Simulation summary

[TPSS] rock-salt TaC (Fm-3m), at 7.5 GPa: atomic volume = 10.9 Å^3/atom [observed: TaC (Fm-3m) at ambient pressure: volume 11.04 Å³/atom (diffraction)]